PBE+D3(BJ)+SOC gives Al4In4S3Se3Te2 (space group No. 156) a formation enthalpy of -0.51 eV/atom.
LDA predicts that AlAsGaP (space group No. 6) has a formation enthalpy of -0.47 eV/atom.
AM05 predicts that NbSi8Ti4Zr3 (space group No. 25) (remark: doubtful: it includes the strain energy of another functional's geometry) has a formation enthalpy of -0.60 eV/atom.
MACE-MPA-0 (machine-learned potential) predicts that T′-CuNd2O4 has a formation enthalpy of -2.72 eV/atom.
When SSn (Pnma) is measured, the formation enthalpy is -100 kJ/mol (298 K). MS2 predicts that SSn (space group No. 62) (remark: doubtful: it includes the strain energy of another functional's geometry) has a formation enthalpy of -0.47 eV/atom.
PBE predicts that Hf2Ti7 (space group Amm2) (remark: doubtful: it includes the strain energy of another functional's geometry) has a formation enthalpy of 0.07 eV/atom.
Measurements on Ga2Se3 (cubic, F-43m) find a formation enthalpy of -408.8 kJ/mol, or -0.8474 eV/atom (298 K). PET-OMAD-S (machine-learned potential) gives monoclinic Ga2Se3 a formation enthalpy of -0.56 eV/atom.
SevenNet-l3i5 (machine-learned potential) gives C2SiTi (space group No. 160) a formation enthalpy of -0.11 eV/atom.
MACE-MPA-0 (machine-learned potential) predicts that Au3Co (space group No. 221) (remark: not the ground state) has a formation enthalpy of 0.23 eV/atom.
PBE predicts that CGeSiSn (space group No. 160) (remark: doubtful: it includes the strain energy of another functional's geometry) has a formation enthalpy of 0.37 eV/atom.
In the lab, Si2Ti (Fddd) shows a formation enthalpy of -160 kJ/mol (mass spectrometry). BLYP predicts that C54-Si2Ti (remark: doubtful: it includes the strain energy of another functional's geometry) has a formation enthalpy of -0.20 eV/atom.
PBEsol predicts that CoCuSi2 (space group Pmc21) has a formation enthalpy of -0.32 eV/atom.
r2SCAN predicts that GeSi5Ti2W (space group No. 5) has a formation enthalpy of -0.41 eV/atom.
PBEsol+D3(BJ) predicts that Ge5SiAsP5 (space group Cm) (remark: doubtful: it includes the strain energy of another functional's geometry) has a formation enthalpy of -0.02 eV/atom.
r2SCAN gives Ag5Cd4Mg (space group No. 123) a formation enthalpy of -0.09 eV/atom.
PET-OMAD-S (machine-learned potential) predicts that Al2As3Ga4NP2 (space group No. 5) has a formation enthalpy of -0.39 eV/atom.
MACE-MPA-0+D3(BJ) (machine-learned potential) predicts that CdHgSSe3Zn2 (space group No. 6) has a formation enthalpy of -0.52 eV/atom.
r2SCAN predicts that BrCl2CsPb perovskite (space group No. 123) has a formation enthalpy of -1.70 eV/atom.
PBE predicts that a two-dimensional structure of Pt3S3SeTe2 has a formation enthalpy of -0.30 eV/atom.
In the lab, Cu2Sb (P4/nmm) shows a formation enthalpy of -12.6 kJ/mol (γ). PBE predicts that Cu2Sb (space group No. 129) has a formation enthalpy of 0.03 eV/atom.
r2SCAN gives ZrWO4 (space group Pc) a formation enthalpy of -2.70 eV/atom.
PBEsol predicts that CIn2Te (space group No. 160) (remark: doubtful: it includes the strain energy of another functional's geometry) has a formation enthalpy of 0.52 eV/atom.
PBEsol predicts that YVO4 (space group I41/amd) has a formation enthalpy of -3.06 eV/atom.
PBEsol gives defect chalcopyrite CdGa2Se4 a formation enthalpy of -0.59 eV/atom.